Relaxed structures from a DFT study of interstitial Zn in MgAl2O4 (Fd-3m)

They can include metastable forms and reference structures, such as a clean host or a free molecule. Learned potentials proposed many of the starting structures, and made any amorphous part.

A periodic cell (Al52Mg26O104Zn, charge +1, atomic moments summing to 0.7 μB), relaxed in r2SCAN:
183
Lattice="12.1271 4.0424 0 4.0424 0 12.1271 0 -12.1271 4.0424" pbc="T T T"
Al 6.073 2.003 0.009
Mg 9.101 0.996 1.012
O 1.912 -2.136 1.928
O 9.999 -2.123 1.903
O 4.145 0.099 1.906
O 12.238 0.101 1.928
Al 2.041 -4.066 2.021
Al 8.082 -2.026 2.015
Al 6.059 -0.018 2.015
Al 12.124 2.018 2.035
O 6.166 -1.928 2.118
O 7.973 -0.123 2.122
O 10.217 2.119 2.123
O 3.944 -4.166 2.155
Mg 7.091 -5.03 3.05
Mg 3.028 -1.007 3.034
Mg 11.12 -1.025 3.039
O 12.022 -5.953 3.923
O 2.135 -4.159 3.94
O 10.22 -4.148 3.927
O 7.971 -1.92 3.927
O 6.174 -0.122 3.925
O 12.016 2.125 3.926
O 6.192 -8.219 3.959
Al 10.113 -6.059 4.039
O 3.936 -5.955 3.969
Al 12.133 -4.04 4.038
Al 6.063 -2.023 4.033
Al 8.087 -0.011 4.032
Al 10.109 2.003 4.033
Al 8.094 -8.098 4.051
Al 2.017 -6.069 4.05
Al 4.038 -4.042 4.05
O 4.151 -2.128 4.142
O 1.905 0.119 4.133
O 9.999 0.096 4.148
O 8.198 1.896 4.147
O 4.15 -10.237 4.152
O 1.912 -7.98 4.155
O 9.999 -7.971 4.152
O 8.199 -6.17 4.154
O 5.948 -3.924 4.162
O 12.238 -2.135 4.157
Mg 1.006 -11.116 5.048
Mg 9.101 -3.026 5.045
Mg 5.058 1.013 5.03
Mg 13.125 0.999 5.037
Mg 5.063 -7.088 5.056
O 10 -6.169 5.947
O 8.203 0.097 5.945
O 10.005 1.895 5.947
O 5.954 -10.235 5.955
O 8.196 -7.976 5.952
O 1.908 -6.183 5.955
Al 8.086 -6.059 6.036
O 4.146 -3.907 5.976
O 12.237 -3.937 5.952
O 5.932 -2.122 5.971
Al 4.006 -1.982 6.01
Al 4.044 -10.115 6.059
Al 2.022 -8.091 6.058
Al 10.112 -8.091 6.05
Al 6.048 -4.022 6.056
Al 12.131 -2.031 6.062
O 2.094 -1.889 6.133
O 3.907 -0.073 6.134
Al 10.116 -0.009 6.059
Al 8.097 1.989 6.062
O 2.133 -10 6.162
O 3.94 -8.204 6.169
O 12.022 -8.2 6.163
O 6.15 -5.922 6.174
O 7.948 -4.12 6.173
O 10.222 -1.92 6.176
O 12.024 -0.119 6.175
Mg 7.081 -9.113 7.066
Mg 3.025 -5.066 7.058
Mg 11.12 -5.053 7.068
Mg 7.082 -1.003 7.063
O 10.232 -8.22 7.945
O 7.977 -5.949 7.901
O 3.839 -1.819 7.88
O 3.933 -9.998 7.964
O 2.133 -8.198 7.968
Al 6.056 -6.097 8.047
Al 8.117 -4.03 8.049
O 12.025 -1.913 7.976
O 10.224 -0.115 7.976
Al 4.001 0.049 8.047
Al 14.099 2.056 8.045
Al 2.016 -10.106 8.07
Al 4.039 -8.1 8.073
Al 12.132 -8.086 8.071
O 6.162 -4.139 8.087
Al 10.12 -2.016 8.081
Al 12.135 -0.004 8.079
O 5.966 -7.983 8.203
O 4.145 -6.189 8.182
O 12.234 -6.172 8.183
O 10 -3.937 8.208
O 8.207 -2.119 8.186
O 5.929 0.081 8.191
O 14.065 0.127 8.185
O 12.23 1.906 8.193
Mg 4.89 -2.873 8.902
Mg 9.134 -7.112 9.016
Mg 13.148 -3.031 9.087
Mg 9.111 0.992 9.112
O 4.155 -7.994 9.993
O 12.228 -7.971 9.979
O 14.035 -6.163 9.979
O 5.886 -6.149 9.989
O 8.167 -3.862 9.993
O 10.012 -2.126 9.999
O 4.137 0.094 9.975
O 12.255 0.108 9.989
O 14.063 1.915 9.974
Al 6.067 -8.129 10.114
Al 14.128 -8.069 10.079
Al 4.002 -6.104 10.097
Al 12.147 -6.065 10.1
Al 10.145 -4.036 10.117
Al 8.12 -1.979 10.101
Al 6.035 -0.006 10.093
Al 14.157 0.02 10.087
Al 12.136 2.012 10.113
O 6.177 -10.022 10.221
O 8.004 -8.252 10.224
O 10.262 -5.972 10.224
O 4.054 -4.125 10.197
O 12.035 -4.145 10.22
O 6.139 -2.033 10.2
O 14.273 -1.883 10.194
O 7.941 -0.125 10.201
O 10.232 2.105 10.233
Mg 6.206 -4.186 10.385
Zn 7.869 -5.843 10.662
Mg 3.023 -9.103 11.113
Mg 11.122 -9.102 11.101
Mg 11.134 -1.004 11.117
Mg 15.154 3.035 11.126
O 7.978 -10.04 12.034
O 6.2 -8.211 12.02
O 14.22 -8.159 11.989
O 12.05 -5.95 12.029
O 3.924 -5.944 12.007
O 10.227 -4.172 12.021
O 7.959 -1.902 12.009
O 6.149 -0.127 11.992
O 14.276 -0.095 11.987
O 12.033 2.112 12.022
Al 6.066 -10.124 12.13
Al 12.144 -4.04 12.13
Al 14.15 -2.017 12.127
Al 8.079 -0.004 12.131
O 4.154 -10.206 12.233
Al 8.121 -8.164 12.203
Al 10.184 -6.097 12.203
Al 4.02 -4.037 12.181
O 14.05 -3.922 12.228
O 12.249 -2.127 12.228
Al 6.051 -2 12.182
O 9.99 0.094 12.229
O 10.036 -8.014 12.276
O 5.935 -3.917 12.254
O 4.142 -2.127 12.254
O 8.276 -6.258 12.409
Mg 5.082 -7.055 13.118
Mg 9.071 -3.058 13.118
Mg 13.138 -7.075 13.162
O 5.946 -10.231 14.034
O 12.249 -3.929 14.034
Al 4.042 -10.099 14.146
O 8.223 -8.028 14.102
O 10.047 -6.205 14.102
Al 14.162 -4.034 14.143
O 3.946 -8.185 14.248
Al 10.128 -8.112 14.186
Al 8.106 -6.086 14.221
O 12.036 -8.215 14.277
O 6.186 -5.968 14.282
O 14.267 -5.947 14.256
Mg 7.058 -9.122 15.179

A periodic cell (Al52Mg26O104Zn), relaxed in r2SCAN with forces of up to 0.10 eV/Å left:
183
Lattice="12.1271 4.0424 0 4.0424 0 12.1271 0 -12.1271 4.0424" pbc="T T T"
Mg 9.118 0.994 1.02
O 10.024 -2.163 1.909
O 1.909 -2.122 1.916
O 12.231 0.118 1.919
Al 2.011 -4.036 2.042
Al 8.117 -2.045 2.017
Al 6.071 -0.026 2.037
O 4.16 0.077 1.952
Al 12.136 2.022 2.025
O 3.922 -4.152 2.141
O 6.214 -1.936 2.113
O 8.003 -0.127 2.13
O 10.217 2.145 2.158
Mg 7.095 -5.077 3.041
Mg 11.137 -1.036 3.034
Mg 3.045 -1.041 3.067
O 12.035 -5.987 3.927
O 3.917 -5.944 3.945
O 10.238 -4.202 3.911
O 2.124 -4.146 3.948
O 8.009 -1.932 3.914
O 6.213 -0.129 3.929
O 12.038 2.135 3.931
O 6.195 -8.144 4.038
Al 10.127 -6.101 4.023
Al 12.152 -4.072 4.033
Al 4.05 -4.04 4.049
Al 6.114 -2.049 4.018
Al 8.108 -0.017 4.028
Al 10.139 1.98 4.046
Al 8.08 -8.099 4.063
O 8.221 -6.19 4.149
Al 2.018 -6.067 4.051
O 5.98 -3.954 4.144
O 12.248 -2.164 4.146
O 4.243 -2.144 4.107
O 1.931 0.131 4.145
Al 6.018 -10.078 4.153
O 1.934 -7.991 4.155
O 10.001 -8.007 4.154
O 10.017 0.086 4.158
O 8.231 1.905 4.164
O 4.112 -10.231 4.256
Mg 9.094 -3.098 5.004
Mg 5.124 1.032 5.034
Mg 1.033 -11.131 5.058
Mg 5.012 -7.06 5.077
Mg 13.16 1.018 5.119
O 12.261 -3.968 5.942
O 4.181 -3.936 5.948
O 6.021 -2.141 5.939
O 8.207 0.095 5.929
O 5.95 -10.233 6.02
O 8.217 -7.974 5.989
O 1.913 -6.187 5.963
O 9.999 -6.192 5.963
Al 8.067 -6.061 6.024
Al 6.069 -4.055 6.047
Al 4.16 -1.993 6.02
O 2.366 -1.882 5.994
Al 2.094 -0.005 6.044
O 10.048 1.912 5.973
Al 4.03 -10.136 6.113
Al 2.035 -8.096 6.069
Al 10.109 -8.088 6.063
Al 12.125 -2.071 6.063
O 10.223 -2.038 6.126
Al 10.095 -0.106 6.069
Al 8.112 1.984 6.079
O 2.13 -10.005 6.201
O 3.934 -8.204 6.203
O 12.004 -8.181 6.192
O 6.154 -5.954 6.155
O 7.968 -4.165 6.151
O 11.976 -0.188 6.196
O 4.043 -0.071 6.168
Mg 7.093 -9.106 7.088
Mg 11.133 -5.061 7.053
Mg 3.017 -5.035 7.076
Mg 7.13 -1.023 7.088
Zn 12.034 2.239 7.108
O 7.892 -5.915 7.904
O 10.044 -0.358 7.912
O 3.944 -9.993 8.003
O 2.141 -8.195 7.993
O 6.141 -4.157 7.963
O 11.984 -2.01 7.993
O 3.991 -1.918 7.96
Al 14.248 2.018 7.992
Al 2.031 -10.094 8.094
O 10.223 -8.189 8.097
Al 4.045 -8.089 8.097
Al 12.171 -8.068 8.07
Al 6.019 -6.054 8.058
Al 8.035 -4.057 8.079
Al 10.061 -2.149 8.056
Al 4.113 0.012 8.066
O 5.98 -7.97 8.205
O 4.144 -6.176 8.198
O 12.255 -6.147 8.188
O 9.964 -4.031 8.211
O 8.157 -2.218 8.206
Al 12.005 -0.148 8.22
O 6.012 0.109 8.194
O 13.969 0.092 8.203
O 11.3 1.495 8.65
Mg 8.974 -6.931 8.946
Mg 13.144 -3.057 9.13
Mg 5.073 -3.032 9.11
Mg 9.308 1.054 9.058
O 13.94 1.911 9.929
O 4.181 -7.982 10.005
O 12.226 -7.902 9.958
O 5.977 -6.177 9.989
O 14.066 -6.166 9.996
O 8.186 -3.993 10.006
O 9.987 -2.201 10.006
O 4.193 0.087 9.984
Al 6.082 -8.077 10.105
Al 4.051 -6.07 10.115
Al 12.175 -6.042 10.11
Al 10.081 -4.082 10.124
Al 8.099 -2.028 10.113
O 12.284 -0.056 10.139
Al 6.122 -0.002 10.105
Al 14.133 -0.02 10.114
O 6.238 -9.965 10.205
O 8.141 -8.183 10.221
O 10.205 -6.091 10.236
O 11.993 -4.186 10.224
O 3.928 -4.148 10.213
O 6.198 -1.918 10.225
O 14.292 -1.947 10.23
O 8.033 -0.109 10.214
Al 12.017 1.943 10.216
Mg 10.338 -8.286 10.425
Mg 3.073 -9.119 11.128
Mg 15.138 3.007 11.064
Mg 7.058 -5.059 11.153
Mg 11.065 -1.087 11.189
O 8.015 -9.994 12.026
O 6.219 -8.181 11.998
O 14.367 -8.153 11.978
O 3.963 -5.961 12.021
O 12.021 -5.97 12.033
O 10.211 -4.186 12.024
O 7.989 -1.928 12.025
O 6.195 -0.119 12.021
O 14.288 -0.121 12.034
Al 6.122 -10.112 12.143
Al 12.144 -4.074 12.147
Al 4.046 -4.043 12.135
Al 6.071 -2.018 12.132
Al 14.17 -2.042 12.131
Al 8.102 -0.005 12.141
O 11.999 2.117 12.083
O 4.225 -10.206 12.237
Al 8.088 -8.08 12.195
Al 10.106 -6.059 12.207
O 14.058 -3.962 12.231
O 5.946 -3.924 12.25
O 12.256 -2.179 12.25
O 4.144 -2.121 12.235
O 9.98 -7.956 12.29
O 8.19 -6.162 12.269
O 9.993 0.102 12.285
Mg 13.124 -7.171 13.115
Mg 5.071 -7.091 13.145
Mg 9.095 -3.047 13.155
O 5.988 -10.224 14.046
O 12.26 -3.965 14.047
Al 4.07 -10.137 14.142
O 8.162 -7.941 14.078
O 9.986 -6.173 14.083
Al 14.171 -4.088 14.136
Al 10.08 -8.097 14.219
Al 8.067 -6.054 14.175
O 14.273 -6.01 14.234
O 3.953 -8.228 14.25
O 11.98 -8.245 14.29
O 6.158 -5.943 14.267
O 10.006 -9.919 14.505
Mg 7.115 -9.132 15.184

A periodic cell (Al24Mg12O48Zn), relaxed in r2SCAN with forces of up to 0.14 eV/Å left:
85
Lattice="-8.0847 -4.0424 4.0424 -4.0424 4.0424 8.0847 -4.0424 8.0847 -4.0424" pbc="T T T"
Al -4.029 6.055 -2.111
O -5.916 6.134 -2.004
O -5.863 7.886 -0.268
O -4.096 6.158 -0.197
Al -2.078 1.956 -0.101
O -9.933 4.015 -0.068
Al -6.001 6.024 -0.071
Al -8.033 4.088 0.012
O -3.975 1.893 0.087
O -6.117 4.142 0.105
O -7.912 5.985 0.112
Mg -11.137 5.135 0.949
Mg -7.09 1.041 1.067
Mg -6.18 8.837 1.27
O -2.048 1.822 1.715
Al -2 -0.042 1.904
O -3.931 0.099 1.902
O -10.218 1.927 1.872
O -7.914 4.172 1.933
O -6.053 5.91 1.884
Al -3.922 1.993 2.041
O -12.183 3.915 2.025
Al -5.985 4.024 2.029
Al -7.992 6.083 2.002
O -8.266 -0.102 2.11
O -9.968 6.248 2.082
O -7.718 7.93 2.134
O -5.908 2.104 2.206
O -4.105 3.897 2.151
Mg -9.153 3.087 2.97
Mg -5.081 -0.946 3.098
Mg -5.009 7.026 3.08
O -3.217 2.239 3.808
O -9.976 8.005 3.827
O -8.297 -1.95 3.867
O -10.123 -0.143 3.858
Al -12.072 4.033 3.9
O -8.188 6.181 3.896
Al -8.291 -0.05 4.027
O -5.905 3.863 3.966
Al -10.099 6.101 3.992
Al -8.021 8.105 3.974
O -8.166 1.913 4.145
Al -6.339 2.017 4.052
Al -3.908 3.997 4.073
O -10.241 4.197 4.119
O -12.04 5.99 4.109
O -6.096 8.24 4.132
O -7.945 10.006 4.07
O -6.491 -0.026 4.157
Zn -4.415 1.158 4.915
Mg -11.14 9.15 4.942
Mg -11.15 0.998 5.03
Mg -7.105 5.005 5.016
O -12.175 4.23 5.884
O -10.231 5.991 5.907
O -7.977 8.191 5.863
O -8.265 0.081 5.969
Al -10.181 4.092 6.047
O -3.903 4.143 5.968
Al -6.087 8.083 6.006
Al -6.42 -0.004 6.054
O -6.518 1.903 6.088
Al -8.312 2.037 6.09
O -8.311 3.968 6.136
Al -12.062 6.203 6.072
O -6.004 6.157 6.099
O -10.158 2.205 6.176
O -13.931 6.336 6.249
O -12.16 8.074 6.192
Mg -5.109 2.976 6.975
Mg -9.069 7.083 7.03
Mg -9.379 -1.106 7.149
O -8.313 2.204 7.992
O -10.092 3.995 7.955
O -12.172 6.239 7.996
Al -10.159 2.104 8.145
Al -8.146 4.06 8.06
O -6.243 4.083 8.088
Al -14.103 6.134 8.097
O -12.028 1.892 8.231
O -10.108 0.287 8.273
Al -10.063 0.11 10.143
Al -12.163 2.016 10.103
O -10.257 2.002 10.065

A periodic cell (Al52Mg26O104Zn, charge -2), relaxed in r2SCAN:
183
Lattice="12.1271 4.0424 0 4.0424 0 12.1271 0 -12.1271 4.0424" pbc="T T T"
Mg 9.102 1.214 1.091
O 0.242 -4.003 1.936
O 2.034 -2.19 1.92
O 10.03 -2.084 1.916
O 4.16 0.086 1.912
Al 2.109 -4.078 2.01
Al 8.139 -1.961 1.999
Al 6.071 0.007 2.009
O 6.179 -1.972 2.134
O 7.982 -0.08 2.125
Al 12.298 1.941 2.139
O 4.071 -4.158 2.153
O 10.515 1.922 2.255
O 12.291 3.809 2.399
Mg 6.54 -4.447 2.494
Mg 11.167 -0.995 3.042
Mg 2.995 -0.957 3.062
O 6.102 -8.307 3.783
Zn 7.791 -5.933 3.781
O 12.205 -5.839 3.848
O 3.99 -5.954 3.949
O 2.187 -4.163 3.94
O 10.298 -4.176 3.906
O 7.972 -1.898 3.931
O 6.176 -0.097 3.919
Al 10.368 -6.3 3.968
Al 12.177 -4.014 3.997
O 4.122 -10.262 4.14
O 1.97 -7.952 4.147
Al 2.084 -6.077 4.065
Al 4.039 -4.009 4.094
O 12.291 -2.131 4.149
Al 6.042 -1.967 4.082
Al 8.115 -0.008 4.056
Al 10.219 1.956 4.111
O 12.129 2.055 4.11
O 5.874 -3.819 4.205
O 4.124 -2.057 4.181
O 10.023 0.056 4.199
O 8.251 1.875 4.179
O 1.977 0.133 4.279
Al 7.877 -8.296 4.375
O 11.041 -7.924 4.47
Mg 0.85 -11.243 5.011
Mg 5.195 -7.075 5.048
Mg 9.057 -3.152 4.982
Mg 5.042 1.008 5.051
Mg 13.225 0.936 5.173
O 5.958 -10.223 5.905
O 8.64 -8.856 5.851
O 9.901 -6.267 5.93
O 12.256 -3.972 5.939
Al 4.034 -10.119 6.047
Al 2.038 -8.126 6.042
O 1.934 -6.199 5.964
O 4.103 -3.86 5.99
O 5.936 -2.086 5.99
Al 12.133 -2.09 6.048
O 8.211 0.088 5.97
O 10.043 1.883 6.014
Al 8.125 2.013 6.048
O 3.955 -8.209 6.147
Al 10.346 -8.232 6.108
Al 7.961 -6.048 6.135
Al 6.02 -3.987 6.112
Al 4.03 -1.971 6.09
O 10.207 -1.995 6.148
Al 10.126 -0.055 6.075
O 2.114 -10.042 6.159
O 7.929 -4.131 6.245
O 2.156 -1.879 6.216
O 12.04 -0.218 6.166
O 3.949 -0.075 6.222
O 5.96 -5.812 6.309
Mg 11.096 -5.114 7.038
Mg 7.139 -9.125 7.068
Mg 3.078 -5.096 7.07
Mg 7.094 -1.022 7.084
O 3.939 -10.009 7.958
O 10.298 -8.254 8.018
O 2.144 -8.214 7.96
O 7.94 -5.985 8.013
O 12.028 -1.987 7.967
O 3.941 -1.893 8.003
O 10.23 -0.192 7.955
Al 2.016 -10.116 8.088
Al 4.048 -8.105 8.067
Al 6.01 -6.043 8.126
O 6.177 -4.113 8.064
Al 8.072 -4.044 8.114
Al 10.119 -2.077 8.057
Al 12.181 -0.096 8.057
Al 4.048 0.015 8.114
O 12.296 1.73 8.073
Al 14.164 2.008 8.098
Al 12.21 -8.15 8.23
O 5.952 -7.989 8.168
O 4.119 -6.199 8.247
O 12.238 -6.18 8.236
O 9.993 -3.973 8.193
O 8.209 -2.141 8.201
O 5.984 0.1 8.185
O 14.107 0.053 8.207
Mg 9.034 0.924 8.989
Mg 9.145 -7.106 9.092
Mg 13.176 -3.051 9.104
Mg 5.021 -3.018 9.124
O 12.255 0.058 9.947
O 4.151 -8.001 9.991
O 5.933 -6.192 10.003
O 14.046 -6.129 10.028
O 8.215 -3.93 10.011
O 10.003 -2.147 9.994
O 4.194 0.129 9.979
O 14.033 1.905 9.988
Al 12.069 1.967 9.982
Al 6.054 -8.113 10.065
O 12.259 -7.953 10.089
Al 4.026 -6.077 10.126
Al 12.151 -6.05 10.15
Al 10.117 -4.037 10.11
Al 8.082 -2.017 10.08
Al 6.067 0 10.092
Al 14.157 0.006 10.124
O 10.092 1.987 10.141
O 6.191 -10.014 10.177
O 7.944 -8.198 10.151
Al 14.169 -8.041 10.201
O 10.218 -5.921 10.216
O 3.941 -4.157 10.241
O 12.014 -4.126 10.231
O 6.174 -1.919 10.2
O 14.263 -1.904 10.238
O 7.962 -0.128 10.195
Mg 7.072 -5.062 11.073
Mg 11.127 -0.995 11.088
Mg 15.213 3.009 11.11
Mg 3.045 -9.089 11.159
Mg 11.182 -9.078 11.278
O 11.938 2.042 11.849
O 7.966 -9.999 11.966
O 6.164 -8.197 11.97
O 3.948 -5.934 12.021
O 12.028 -5.927 12.043
O 7.946 -1.891 11.966
O 6.162 -0.129 12.007
Al 10.043 1.922 12.012
Al 6.091 -10.125 12.08
O 14.27 -8.171 12.078
Al 8.032 -8.063 12.059
O 9.845 -7.95 12.079
Al 10.097 -6.086 12.096
O 10.22 -4.134 12.092
Al 12.178 -4.013 12.111
Al 6.065 -2.044 12.103
Al 14.158 -1.972 12.142
O 14.264 -0.058 12.052
Al 8.041 -0.009 12.12
O 4.22 -10.205 12.2
O 8.151 -6.147 12.221
Al 4.062 -4.041 12.156
O 6.026 -3.956 12.235
O 14.071 -3.872 12.217
O 12.259 -2.07 12.211
O 9.957 0.043 12.232
O 4.225 -2.191 12.256
Mg 5.118 -7.021 13.104
Mg 9.02 -2.936 13.056
Mg 13.094 -7.1 13.362
O 11.764 -8.45 13.582
O 6.015 -10.211 13.986
Al 10.054 -8.188 14
O 8.159 -8.002 13.982
O 9.968 -6.222 13.97
O 12.284 -3.82 13.957
Al 4.139 -10.028 14.086
Al 8.108 -6.11 14.146
O 14.433 -5.874 14.14
Al 14.192 -4.028 14.148
O 4.013 -8.105 14.212
O 6.247 -5.953 14.267
Mg 7.081 -9.108 15.156
O 13.057 -7.445 15.443

A periodic cell (Al24Mg12O48Zn, charge +1, atomic moments summing to 0.8 μB), relaxed in r2SCAN with forces of up to 0.12 eV/Å left:
85
Lattice="-8.0847 -4.0424 4.0424 -4.0424 4.0424 8.0847 -4.0424 8.0847 -4.0424" pbc="T T T"
Al -3.996 6.068 -2.007
Al -6.026 8.101 -2.008
O -5.931 6.205 -1.891
O -4.108 6.184 -0.156
O -9.96 3.905 -0.101
Al -1.964 2.006 0.017
Al -8.048 4.038 0.015
Al -6.035 6.046 -0.021
O -5.915 7.994 0.028
O -3.879 1.898 0.108
O -6.139 4.162 0.114
O -7.946 5.944 0.113
Mg -7.179 9.258 0.851
Mg -7.058 0.968 0.986
Mg -11.054 5.047 1.035
O -3.887 0.122 1.937
O -10.163 1.909 1.948
O -2.098 1.908 1.942
O -7.95 4.152 1.919
O -6.199 5.986 1.914
Al -10.031 -0.029 2.029
Al -4.029 2.028 1.977
Al -6.044 4.018 2.016
Al -8.081 6.039 2.028
Al -10.048 8.107 2.024
O -5.952 2.127 2.097
O -4.114 3.92 2.098
O -9.936 6.205 2.134
O -8.021 8.008 2.139
O -8.123 -0.129 2.164
O -12.212 3.961 2.154
Mg -5.863 7.941 2.332
Mg -5.004 -1.009 3.043
Mg -9.038 3.025 3.057
O -9.913 -0.146 3.932
O -4.2 2.189 3.851
O -5.921 3.953 3.914
O -8.16 6.189 3.94
O -9.931 7.998 3.929
O -8.13 -1.927 3.975
Al -6.066 2.037 4.013
Al -12.048 4.062 4.025
Al -8.016 -0.01 4.057
Al -4.003 4.021 4.085
Al -10.049 6.076 4.058
Al -8.06 8.092 4.113
O -6.097 0.122 4.167
O -7.928 1.905 4.166
O -10.16 4.155 4.172
O -11.945 5.975 4.155
O -6.142 8.209 4.196
O -7.937 10.004 4.199
Mg -11.016 0.981 4.967
Mg -7.006 5.086 5.048
Mg -11.061 9.085 5.083
O -6.101 1.916 5.948
O -7.899 0.112 5.963
O -3.871 4.083 5.995
O -11.982 4.227 5.964
O -10.148 5.963 5.969
O -7.928 8.191 5.988
Al -8.006 2.021 6.077
Al -10.005 4.049 6.08
Al -12.038 6.104 6.075
Al -14.112 8.059 6.088
O -9.891 2.106 6.187
O -8.113 3.936 6.181
O -14.009 6.04 6.188
O -5.887 6.151 6.206
O -12.209 7.956 6.181
Zn -12.292 2.25 6.61
Mg -9.029 -1.007 7.062
Mg -5.022 3.021 7.117
Mg -9.04 7.073 7.106
O -8.108 2.123 7.999
O -9.93 3.905 7.985
O -12.197 6.183 7.982
Al -8.022 4.037 8.093
O -10.156 0.053 8.228
Al -9.982 1.985 8.154
O -6.125 4.15 8.224
Al -14.103 6.08 8.16
O -11.895 1.847 8.368
O -10.129 1.867 10.051
Al -12.062 2.001 10.185

A periodic cell (Al24Mg12O48Zn, charge +2), relaxed in HSE06 with forces of up to 0.12 eV/Å left:
85
Lattice="-8.0847 -4.0424 4.0424 -4.0424 4.0424 8.0847 -4.0424 8.0847 -4.0424" pbc="T T T"
Al -4.013 6.07 -2.072
O -5.919 6.198 -1.96
Al -6.046 8.069 -2.021
O -4.173 6.252 -0.218
O -9.872 3.855 -0.147
O -5.919 7.993 -0.134
Al -2.007 2.014 -0.011
Al -7.992 4.011 -0.006
Al -6.054 6.085 -0.029
O -3.891 1.918 0.146
O -6.089 4.171 0.124
O -7.932 5.941 0.119
Mg -10.941 4.955 0.841
Mg -7.015 1.001 1.042
Mg -7.012 9.113 1.005
O -3.888 0.141 1.934
O -10.18 1.916 1.929
O -2.053 1.974 1.933
O -7.917 4.158 1.91
O -6.095 5.956 1.901
Al -10.071 0.014 2.032
Al -4.034 2.015 2.048
Al -6.015 4.067 2.031
Al -8.011 6.053 2.02
Al -10.014 8.096 2.039
O -5.898 2.168 2.147
O -12.191 4.072 2.104
O -10.037 6.154 2.138
O -8.141 7.95 2.125
O -8.166 -0.1 2.181
O -3.977 3.961 2.152
Zn -12.265 6.245 2.443
Mg -9.024 3.029 3.032
Mg -4.99 -0.995 3.061
Mg -5.01 7.065 3.07
O -5.895 3.955 3.941
O -8.136 6.152 3.921
O -9.924 7.946 3.934
O -8.155 -1.897 4.014
Al -8.018 0.03 4.034
O -4.12 2.155 3.952
Al -8.026 8.075 4.048
O -9.964 -0.088 4.06
Al -6.015 2.036 4.066
Al -12.084 4.03 4.088
Al -4.027 4.061 4.139
Al -9.997 6.028 4.11
O -6.13 0.119 4.182
O -7.92 1.912 4.192
O -10.156 4.099 4.185
O -11.907 5.901 4.227
O -6.129 8.183 4.178
O -7.913 9.996 4.152
Mg -11.229 1.171 4.887
Mg -11.082 9.058 5.027
Mg -7.027 5.057 5.081
O -7.972 0.066 5.984
O -6.139 1.899 5.987
O -11.952 4.095 5.974
O -3.888 4.158 6.022
O -10.141 5.917 5.986
O -7.926 8.198 5.973
Al -8.015 2.052 6.096
Al -10.064 4.025 6.089
Al -12.061 6.044 6.096
Al -14.059 8.043 6.058
O -9.963 1.993 6.197
O -8.165 3.916 6.191
O -13.958 6.135 6.182
O -5.915 6.197 6.222
O -12.149 7.945 6.184
Mg -9.94 -0.113 6.402
Mg -5.021 3.026 7.11
Mg -9.05 7.068 7.085
O -8.162 2.138 7.992
O -9.957 3.908 7.99
O -12.153 6.138 7.989
Al -8.05 4.044 8.105
Al -14.068 6.025 8.079
Al -10.069 2.047 8.185
O -6.143 4.175 8.213
O -10.195 0.136 8.255
O -11.981 1.924 8.262
O -10.173 1.912 10.067
Al -12.08 2.022 10.15

A periodic cell (Al24Mg12O48Zn, charge +1, net moment 1 μB), relaxed in HSE06 with forces of up to 0.18 eV/Å left:
85
Lattice="-8.0847 -4.0424 4.0424 -4.0424 4.0424 8.0847 -4.0424 8.0847 -4.0424" pbc="T T T"
Al -4.028 6.071 -2.066
Al -6.042 8.061 -2.026
O -5.95 6.171 -1.944
O -4.199 6.231 -0.191
O -9.909 3.893 -0.114
O -5.918 7.993 -0.128
Al -1.993 2.006 -0.017
Al -8.014 4.033 0.013
Al -6.065 6.079 -0.029
O -3.904 1.901 0.114
O -6.098 4.165 0.126
O -7.927 5.947 0.123
Mg -11.011 5.017 0.919
Mg -7.012 1.005 1.035
Mg -7.006 9.128 1.005
O -3.906 0.112 1.92
O -10.182 1.906 1.939
O -2.156 1.946 1.917
O -7.899 4.154 1.919
O -6.103 5.956 1.905
Al -10.069 0.016 2.032
Al -4.037 1.999 2.028
Al -6.008 4.064 2.024
Al -8.007 6.063 2.034
Al -10.006 8.089 2.037
O -5.892 2.163 2.136
O -12.198 3.919 2.099
O -3.984 3.968 2.139
O -9.892 6.147 2.145
O -8.115 7.977 2.138
O -8.17 -0.082 2.157
Zn -12.294 6.291 2.572
Mg -9.028 3.034 3.019
Mg -4.996 -1.016 3.057
Mg -5.022 7.062 3.074
O -8.151 -1.902 3.889
O -4.12 2.148 3.94
O -5.889 3.955 3.928
O -9.928 7.946 3.941
Al -8.008 0.02 4.029
O -8.11 6.166 3.955
Al -8.022 8.079 4.05
O -9.959 -0.09 4.068
Al -6.007 2.033 4.059
Al -12.085 4.019 4.086
Al -4.018 4.052 4.113
Al -9.982 6.026 4.112
O -6.12 0.113 4.174
O -7.901 1.932 4.155
O -10.155 4.094 4.187
O -6.126 8.192 4.181
O -7.92 9.982 4.15
O -11.894 5.886 4.325
Mg -11.222 1.174 4.893
Mg -11.1 9.053 5.027
Mg -7.019 5.043 5.083
O -7.942 0.182 5.967
O -6.108 1.918 5.969
O -11.953 4.082 5.995
O -3.885 4.149 5.986
O -10.128 5.911 6.007
O -7.927 8.208 5.977
Al -7.998 2.059 6.076
Al -10.068 4.02 6.089
Al -12.061 6.043 6.141
Al -14.073 8.056 6.07
O -9.968 2.002 6.187
O -8.166 3.911 6.183
O -13.97 6.152 6.205
O -5.93 6.206 6.197
O -12.166 7.955 6.206
Mg -9.913 -0.137 6.373
Mg -4.999 3.031 7.106
Mg -9.045 7.077 7.085
O -8.156 2.142 7.982
O -9.958 3.905 7.983
O -12.172 6.158 8.015
Al -8.048 4.039 8.101
Al -14.091 6.047 8.1
O -10.187 0.127 8.238
O -11.98 1.92 8.244
Al -10.062 2.039 8.159
O -6.139 4.165 8.2
O -10.163 1.909 10.031
Al -12.081 2.025 10.122
